Task: estimate the vdW-DF-C09 result for LaIr2 in Fd-3m.
Answer: lowest optical phonon at the zone centre (negative if imaginary) 65.83 cm⁻¹

Q: What does r²SCAN give for InAl₂Ga₃N₆ in P1, #1?
A: The mean distance from Al to its 4 nearest neighbours is 1.891 Å.

Q: What does vdW-DF2 give for Al2InGaAsSb3 in Amm2?
A: The shear modulus (Hill average) is 21.64 GPa, the Young's modulus (Hill average) is 54.18 GPa, the Poisson's ratio (Hill average) is 0.252, the Vickers hardness (empirical estimate) is 3.268 GPa, the longitudinal speed of sound in a polycrystal is 3.881 km/s and the transverse speed of sound in a polycrystal is 2.236 km/s.

Q: What does r²SCAN give for Sc₄AuGa₃ in P4/mmm, #123?
A: The density of states within about 0.2 eV of the Fermi level is 0.584 states/eV per atom.

Task: estimate the r²SCAN result for BeZn₃Te₄ in P4̄3m, #215.
Answer: formation energy -0.5 eV per atom

Q: What does SevenNet-0 (machine-learned potential) give for Ca₃SbIBr₂ in P4/mmm, #123 (remark: without LO-TO splitting)?
A: The highest zone-center phonon frequency is 198 cm⁻¹.

Task: estimate the TM result for Hg2Mg2S3Se in Pmm2.
Answer: hole mass (harmonic mean over directions) 0.373 m_e

Q: What does r²SCAN give for Cs₂HfBr₅I in I4mm, #107?
A: The lattice constant a is 7.893 Å, the lattice constant c is 11.12 Å, the density is 4.652 g/cm³, the mean distance to the nearest neighbour is 2.937 Å, the shortest distance from Hf to its first shell of neighbours is 2.610 Å and the longest distance from Hf to its first shell of neighbours is 2.875 Å.

Q: What does HSE06+D3 give for LaHBrI in R3m, #160 (at 2 gigapascals)?
A: The lowest optical phonon at the zone centre (negative if imaginary) is 87.54 cm⁻¹.

Q: What does GAM give for ordered In₀.₅Ga₀.₂₅Al₀.₂₅P in P3m1, #156 (at 4 gigapascals) (remark: without LO-TO splitting)?
A: The highest zone-center phonon frequency is 456 cm⁻¹.

Task: estimate the AM05 result for Ti₃Mo₅ in C2, #5.
Answer: density of states within about 0.2 eV of the Fermi level 0.934 states/eV per atom

Task: estimate the r²SCAN result for Cu2CdSnSe2Te2 in Fmm2.
Answer: density of states within about 0.2 eV of the Fermi level 0.041 states/eV per atom

Task: estimate the PET-MAD-S 1.6 (machine-learned potential) result for Mg₆Pd₂Zn in P3̄m1, #164.
Answer: volume 18 Å³ per atom

Q: What does MACE-MPA-0 (machine-learned potential) give for VMoP₂ in P3̄m1, #164?
A: The lowest optical phonon at the zone centre (negative if imaginary) is 185.7 cm⁻¹.

Task: estimate the HSE result for MoGe₂C₃ in P3m1, #156 (lattice fixed to that of MoSi₂C₃).
Answer: lowest optical phonon at the zone centre (negative if imaginary) 91.95 cm⁻¹

Q: What does vdW-DF3-opt2 give for PdIn₂ in I4/mcm, #140?
A: The formation energy is -0.4 eV per atom.

Task: estimate the GGA-PBEsol result for Al₅N₂As₂Sb in R3m, #160.
Answer: formation energy -0.3 eV per atom

Q: What does PBEsol+DMFT give for MoAlN₂ in I4₁/amd, #141?
A: The largest lasting moment of a d shell in the paramagnet is 0.260 μB, the largest instantaneous moment of a d shell is 1.706 μB and the mass enhancement of the quasiparticles is 1.321.

Task: estimate the r2SCAN+D3(BJ) result for HP1-silicon disulfide (+2.4% uniaxial deformation along [010], cell otherwise fixed) (remark: without LO-TO splitting).
Answer: highest zone-center phonon frequency 604 cm⁻¹
Measurements on unstrained SiS2 (bulk chain structure of edge-sharing tetrahedra, Ibam) find a highest zone-centre phonon of 630 cm⁻¹ (Raman).

Task: estimate the MACE-MPA-0 (machine-learned potential) result for BaLaCuSe₄ in I4mm, #107.
Answer: volume 26 Å³ per atom

Q: What does GGA-PBEsol give for ordered Cd₀.₅Hg₀.₅C₂N₂S₂ in I4̄, #82?
A: The static dielectric constant is 6.

Task: estimate the r²SCAN result for Cs2AgGaCl6 in Fm-3m.
Answer: formation energy -1.6 eV per atom

Q: What does LDA give for ordered SnS₀.₄Te₀.₆ in Cm, #8 (remark: without LO-TO splitting)?
A: The highest zone-center phonon frequency is 215 cm⁻¹.

Q: What does r²SCAN give for Pb2SnSTe2 in P3m1?
A: The volume is 31 Å³ per atom.